Calculated properties

According to r2SCAN+U, monoclinic W2Si2O7 (C2/m) has a maximum on-site magnetic moment of 1.53 μB, a magnetisation μ_0M of 0.00 T and a lowest energy among non-FM spin configurations, referenced to FM of -19 meV per magnetic atom. According to DFT (r2SCAN), hexagonal Gd3In5O12 (P-6m2) (remark: the magnetic order is undecided) has a maximum on-site magnetic moment of 6.75 μB, a magnetisation μ_0M of 0.84 T and a lowest energy among non-FM spin configurations, referenced to FM of 0.0 meV per magnetic atom. According to DFT (r2SCAN), Ni5Si (Cmmm) has a maximum on-site magnetic moment of 0.46 μB, a magnetisation μ_0M of 0.35 T, an abs(P(E_F)) of 53 % and a lowest energy among non-FM spin configurations, referenced to FM of 15 meV per magnetic atom. According to r2SCAN+U+rVV10, Ba4MgScRuMoO12 (Pmmn) has a maximum on-site magnetic moment of 1.51 μB, a magnetisation μ_0M of 0.00 T and a lowest energy among non-FM spin configurations, referenced to FM of -30 meV per magnetic atom. According to DFT (r2SCAN), Co9S8 (Fm-3m) (remark: the magnetic order is undecided) has a maximum on-site magnetic moment of 0.29 μB, a magnetisation μ_0M of 0.00 T, an abs(P(E_F)) of 0.00 % and a lowest energy among non-FM spin configurations, referenced to FM of 0.0 meV per magnetic atom. According to DFT (r2SCAN), hexagonal FeAs (P63/mmc) has a maximum on-site magnetic moment of 2.49 μB, a magnetisation μ_0M of 0.00 T, an abs(P(E_F)) of 0.00 % and a lowest energy among non-FM spin configurations, referenced to FM of -68.8 meV per magnetic atom. Experimentally, FeAs (MnP type, Pnma) has an ordered moment of 0.5 μB (for Fe, double-helical magnetic order). According to r2SCAN+U, triclinic InVO3 (P-1) (remark: the magnetic order is undecided) has a maximum on-site magnetic moment of 1.58 μB, a magnetisation μ_0M of 0.40 T and a lowest energy among non-FM spin configurations, referenced to FM of 0.0 meV per magnetic atom. According to DFT (PBEsol), Co3B2 (Pnnm) (remark: the magnetic order is undecided) has a maximum on-site magnetic moment of 0.85 μB, a magnetisation μ_0M of 0.49 T, an abs(P(E_F)) of 36 % and a lowest energy among non-FM spin configurations, referenced to FM of 2 meV per magnetic atom. According to r2SCAN+U, tetragonal Ni2HfO4 (P4/nmm) has a maximum on-site magnetic moment of 1.66 μB, a magnetisation μ_0M of 0.00 T and a lowest energy among non-FM spin configurations, referenced to FM of -71 meV per magnetic atom. At the r2SCAN+U level, orthorhombic Al2Ti3O5 (Pmma) shows a maximum on-site magnetic moment of 0.82 μB and a magnetisation μ_0M of 0.00 T. According to DFT (r2SCAN), monoclinic NaMoSi2O6 (C2/c) has a maximum on-site magnetic moment of 1.47 μB and a magnetisation μ_0M of 0.00 T. According to r2SCAN+U, tetragonal BaCuFeO3 (I4mm) has a maximum on-site magnetic moment of 3.72 μB, a magnetisation μ_0M of 0.00 T and a lowest energy among non-FM spin configurations, referenced to FM of -156 meV per magnetic atom. At the r2SCAN+rVV10 level, Fe(SCN)2 (C2/m) shows a maximum on-site magnetic moment of 3.22 μB, a magnetisation μ_0M of 0.00 T and a lowest energy among non-FM spin configurations, referenced to FM of -15 meV per magnetic atom. When it is measured, the ordered moment is 4.95 μB (for Fe, 10 K, neutron powder diffraction). According to r2SCAN+rVV10, monoclinic CuAsF5 (P21) has a maximum on-site magnetic moment of 0.73 μB, a magnetisation μ_0M of 0.00 T and a lowest energy among non-FM spin configurations, referenced to FM of -28 meV per magnetic atom. At the DFT (r2SCAN) level, cubic Ba2MoTcO6 (Fm-3m) shows a maximum on-site magnetic moment of 1.35 μB, a magnetisation μ_0M of 0.09 T and an abs(P(E_F)) of 100 %. At the r2SCAN+U+rVV10 level, tetragonal CoSnF7 (P42/mmc) shows a maximum on-site magnetic moment of 3.12 μB, a magnetisation μ_0M of 0.00 T and a lowest energy among non-FM spin configurations, referenced to FM of -104 meV per magnetic atom. At the DFT (r2SCAN) level, monoclinic K5Ba3Nb4Mo4O24 (C2) (remark: the magnetic order is undecided) shows a maximum on-site magnetic moment of 0.61 μB, a magnetisation μ_0M of 0.00 T, an abs(P(E_F)) of 0.00 % and a lowest energy among non-FM spin configurations, referenced to FM of -27 meV per magnetic atom. At the DFT (r2SCAN) level, orthorhombic Mn2CoGa (Imm2) (remark: the magnetic order is undecided) shows a maximum on-site magnetic moment of 3.53 μB, a magnetisation μ_0M of 0.00 T, an abs(P(E_F)) of 0.00 % and a lowest energy among non-FM spin configurations, referenced to FM of -98 meV per magnetic atom. When Mn2CoGa (F-43m) is measured, the saturation moment per atom is 0.5125 μB (polycrystal, 5 K, SQUID VSM magnetisation). According to r2SCAN+U, triclinic CuTi2MoO6 (P-1) has a maximum on-site magnetic moment of 1.22 μB, a magnetisation μ_0M of 0.29 T, an abs(P(E_F)) of 100 % and a lowest energy among non-FM spin configurations, referenced to FM of 7 meV per magnetic atom. At the r2SCAN+U level, rhombohedral CoRh3O6 (R-3m) shows a maximum on-site magnetic moment of 2.48 μB, a magnetisation μ_0M of 0.00 T, an abs(P(E_F)) of 0.00 % and a lowest energy among non-FM spin configurations, referenced to FM of -7 meV per magnetic atom. According to r2SCAN+U, monoclinic NaMnO2 (P21/c) has a maximum on-site magnetic moment of 3.33 μB, a magnetisation μ_0M of 0.00 T and a lowest energy among non-FM spin configurations, referenced to FM of -22 meV per magnetic atom. When NaMnO2 (C2/m) is measured, the ordered moment is 2.92 μB (for Mn, neutron powder diffraction). At the DFT (r2SCAN) level, cubic Ti2V5Ga (Fm-3m) (remark: the magnetic order is undecided) shows a maximum on-site magnetic moment of 1.60 μB, a magnetisation μ_0M of 0.13 T and an abs(P(E_F)) of 28 %. At the DFT (r2SCAN) level, monoclinic Sr2Pr2FeGa2ReO12 (C2/c) (remark: 4f moments left out) shows a maximum on-site magnetic moment of 3.82 μB, a magnetisation μ_0M of 0.00 T and a lowest energy among non-FM spin configurations, referenced to FM of -94 meV per magnetic atom. According to DFT (r2SCAN), tetragonal LiFe2Ga4 (I4/mmm) has a maximum on-site magnetic moment of 2.56 μB, a magnetisation μ_0M of 0.00 T, an abs(P(E_F)) of 0.00 % and a lowest energy among non-FM spin configurations, referenced to FM of -149 meV per magnetic atom. At the r2SCAN+U level, cubic FeF3 (P4332) shows a maximum on-site magnetic moment of 4.08 μB, a magnetisation μ_0M of 0.00 T and a lowest energy among non-FM spin configurations, referenced to FM of -104 meV per magnetic atom. In experiments on FeF3 (Fd-3m), the ordered moment is 3.32 μB (for Fe, by neutron scattering). In experiments on FeF3 (R-3c), the saturation magnetisation is 0.004 T (300 K, weak ferromagnetic moment). At the r2SCANh level, rhombohedral Lu2CuFeO5 (R3m) shows a maximum on-site magnetic moment of 3.86 μB, a magnetisation μ_0M of 0.00 T and a lowest energy among non-FM spin configurations, referenced to FM of -181 meV per magnetic atom. At the DFT (r2SCAN) level, tetragonal SrSc2O2 (P4/nmm) (remark: the magnetic order is undecided) shows a maximum on-site magnetic moment of 0.10 μB, a magnetisation μ_0M of 0.03 T and an abs(P(E_F)) of 6 %. According to DFT (r2SCAN), monoclinic Ru2WO6 (P21/c) has a maximum on-site magnetic moment of 0.66 μB, a magnetisation μ_0M of 0.12 T, an abs(P(E_F)) of 93 % and a lowest energy among non-FM spin configurations, referenced to FM of -12 meV per magnetic atom. At the r2SCAN+U level, monoclinic ZrV2O5 (C2/c) shows a maximum on-site magnetic moment of 1.46 μB, a magnetisation μ_0M of 0.00 T and a lowest energy among non-FM spin configurations, referenced to FM of -22 meV per magnetic atom. At the DFT (r2SCAN) level, tetragonal Ni3Pd4Cu (P4mm) (remark: the magnetic order is undecided) shows a maximum on-site magnetic moment of 0.93 μB, a magnetisation μ_0M of 0.35 T, an abs(P(E_F)) of 45 % and a lowest energy among non-FM spin configurations, referenced to FM of 0.0 meV per magnetic atom. At the r2SCAN+U level, SrCrO2 (P4/mmm) shows a maximum on-site magnetic moment of 2.82 μB, a magnetisation μ_0M of 0.00 T and a lowest energy among non-FM spin configurations, referenced to FM of -265 meV per magnetic atom. At the r2SCAN+rVV10 level, monoclinic FeGeS2 (C2/c) shows a maximum on-site magnetic moment of 3.17 μB, a magnetisation μ_0M of 0.00 T and a lowest energy among non-FM spin configurations, referenced to FM of -160 meV per magnetic atom.